formula  symmetry  case  observed  theory  result
C14H24Si2  C2/m  -  volume = 10.27 Å³/atom (173 K, diffraction)  r2SCAN+rVV10  V/N 9.5 Å^3/atom
SnCd2SiP4  I-4  -  -  r2SCAN meta-GGA  electron effective mass m* 0.14 mₑ
In4SSe3Te2  R3m  in the unit cell of Sb4SSe3Te2  -  rev-vdW-DF2  near-Fermi-level density of states (DOS, window half-width ≈ 0.2 eV) 0.258 states/eV per atom
CIP  Pmmn  -  -  DD-r2SCANH  theoretical band-gap energy 4.79 eV
ordered PtSe0.5S0.5  P4/mmm  -  -  HSE06 hybrid DFT  theoretical band-gap energy 0.00 eV
Fe2CaC2  I4/mmm  P = 2 GPa  -  MS2  theoretical band-gap energy 0.00 eV
Cu4Ca4TeSSe4  P-1  -  -  DFT (PBEsol)  hole effective mass m_h* harmonically averaged over directions 0.325 mₑ
V2NbTaC3  R3m  -  -  HSE12s  V/N 10.8 Å^3/atom